Calculated properties

- InAl4Sb4As (I-4): LDA cell volume per atom 27.8 A^3/atom
- CuAl2PSe2 (I-4m2): r²SCAN (remark: doubtful) electron band mass 0.51 m_0
- LuYTl6 (P4/mmm), +4.5% shear deformation between [100] and [001]: MACE-MPA-0 (machine-learned potential) energy relative to the unstrained structure 4.297 meV per atom, stress in shear 1.146 GPa
- CdZnS2 (P4/mmm), using the CdZnSe2 cell parameters: HSE (remark: doubtful) calculated bandgap energy 0.30 eV
- VPtGa (P63/mmc): LDA (remark: not the ground state; doubtful) ΔHf -0.48 eV atom⁻¹
- PuPt (Pm-3m): GGA-PBEsol (remark: without LO-TO splitting) top zone-centre optical mode 88 cm⁻¹
- C18H10Cl2P2 (P2_1/c): rVV10 (remark: doubtful) mh* (harmonic average over directions) 5.955 m_0
- C4H5N3O2 (P1), at 3 GPa: rVV10 (remark: doubtful: it relaxed to a cell whose proportions differ from the given one's by over 8%) cell volume per atom 8.2 A^3/atom; vs experimental value: C4H5N3O2 (P1) at ambient pressure: volume = 9.69 Å³/atom (105 K, diffraction)